vdW-DF2 gives PdSr₂Se [R3̄m, no. 166] a mean atomic volume of 33 Å³ per atom.

LDA predicts that Ga₂In₂As₃Sb [P3m1, no. 156] (under biaxial strain of +1% in the (0001) plane) has a mean atomic volume of 27 Å³ per atom.

r²SCAN+SOC gives YTi₂S [R3m, no. 160] a mean atomic volume of 20 Å³ per atom.

PBEsol gives ZnK₂MgH₂F₄ [I4/mmm, no. 139] a mean atomic volume of 13 Å³ per atom.

r²SCAN predicts that Pd₃Ni₂CoFe₆ [C2/m, no. 12] has a mean atomic volume of 13 Å³ per atom.

r²SCAN predicts that theta-aluminum oxide (under biaxial strain of -1% in the (001) plane) has a mean atomic volume of 9 Å³ per atom. When unstrained Al2O3 (C2/m) is measured, the volume is 9.37 Å³/atom (diffraction).

MS0 predicts that dimanganese boride [I4/mcm, no. 140] (under biaxial strain of +2% in the (100) plane) has a mean atomic volume of 9 Å³ per atom. Experimentally, unstrained Mn2B (I4/mcm) has a volume of 9.29 Å³/atom (diffraction).

r²SCAN predicts that GaIn₆As₃Sb₄ [Cm, no. 8] (P = 2 GPa) has a mean atomic volume of 30 Å³ per atom.

BEEF-vdW gives Ni₂AgRu₃ [P3m1, no. 156] a mean atomic volume of 14 Å³ per atom.

LDA predicts that Zn₂Hg₂S₃Se [P3m1, no. 156] has a mean atomic volume of 22 Å³ per atom.

r²SCAN+rVV10 gives Si5GeSn4 [I-4m2] (at 4 GPa) a mean atomic volume of 25 Å³ per atom.

PET-OMat-S (machine-learned potential) predicts that Ti2AgAl3 [Cmmm] (-1.5% biaxial strain in the (010) plane) has a mean atomic volume of 16 Å³ per atom.

LDA predicts that InKCs₂Cl₄ [P2/m, no. 10] has a mean atomic volume of 33 Å³ per atom.

HSEsol gives Zn₄RuTi₃ [P4/mmm, no. 123] a mean atomic volume of 15 Å³ per atom.

r²SCAN gives Pb₃SnSe₂Te₂ [Fmm2, no. 42] a mean atomic volume of 33 Å³ per atom.

rMS-RPBEl gives PtNi₂Ba₂ [P3̄m1, no. 164] a mean atomic volume of 30 Å³ per atom.